Computed values

- PdRhO4 [Pmmm]: DFT-PBEsol calculated band gap 0.0 eV
- Cs2CaMgF6 [P63/mmc]: r²SCAN0 calculated least direct gap 10.55 eV, density 4.37 g/cm³, energy above competing phases 1 meV/atom
- Ta5Si2B [Ima2]: DFT-PBE formation energy -0.6 eV per atom
- CsKIBr [C2/m]: DFT-PBE density 2.66 g/cm³, energy above competing phases 55 meV/atom, cohesive energy 2.69 eV/atom
- Ba3MoB2O9 [Cm]: DFT (r2SCAN) volume 14 Å³ per atom
- LiInF4 [Pbcn]: DFT (r2SCAN) net magnetic moment 0.0 μB per atom
- MnVO4 [Cmmm]: r²SCAN+U volume 10 Å³ per atom
- Cs2HgPdF6 [I4/mmm]: r²SCAN+rVV10 volume 19 Å³ per atom
- Mn2NiN [I4/mmm]: r²SCAN+rVV10 volume 11 Å³ per atom
- Cu2NiO3 [C2/m]: r²SCAN+U volume 10 Å³ per atom
- Sr2AlPaO6 [I4/m]: DFT (r2SCAN) calculated band gap 3.8 eV
- Ti2Mo2N3 [R-3m]: DFT (r2SCAN) density 7.41 g/cm³, cohesive energy 6.24 eV/atom, states at Fermi level 0.37 per eV per atom
- Li2CN2 [Fdd2]: r²SCAN+rVV10 volume 10 Å³ per atom [expt.: Li2CN2 (I4/mmm): volume = 11.78 Å³/atom (diffraction)]
- NaCuHfS3 [Cmcm]: HSEsol calculated band gap 1.5 eV [expt.: NaCuHfS3 (Pnma): band gap = 1.5 eV (powder, diffuse reflectance)]
- Ba2BeF6 [P-3m1]: hybrid DFT (HSE06) volume 13 Å³ per atom
- ErMnSi [Pnma]: DFT (r2SCAN) volume 18 Å³ per atom
- D023 ZrAl3 [I4/mmm]: DFT-PBE density 4.09 g/cm³, energy above competing phases -84 meV/atom, cohesive energy 4.61 eV/atom, states at Fermi level 0.26 per eV per atom [expt.: density = 4.1 g/cm³ (tetragonal)]
- In2ThF6 [P-62m]: hybrid DFT (HSE06) calculated band gap 3.1 eV
- CeCo2Si2 [I4/mmm]: DFT (r2SCAN) formation energy -0.7 eV per atom
- KBa2Te2 [P4/nmm]: DFT (r2SCAN) density 3.67 g/cm³, energy above competing phases 53 meV/atom, cohesive energy 3.54 eV/atom, states at Fermi level 0.40 per eV per atom
- Cs3NdTe3 [C2/m], no spin: DFT-PBE volume 57 Å³ per atom
- LaPdAs [P63/mmc]: r²SCAN+rVV10 net magnetic moment 0.0 μB per atom
- cubic perovskite SrNbO3 [Pm-3m], bands: r2scan: constrained RPA (on r²SCAN's bands without spin) repulsion U in the frontier d bands by constrained RPA 3.3 eV, Hund's coupling J in the frontier d bands by constrained RPA 0.30 eV, ratio U/W of the frontier d bands by constrained RPA 0.86, ratio of the cost of moving an electron between two ions to its orbitals' spread by hopping 0.71
- CdCr2O7 [Pnnm], no spin: r²SCAN+U formation energy -1.6 eV per atom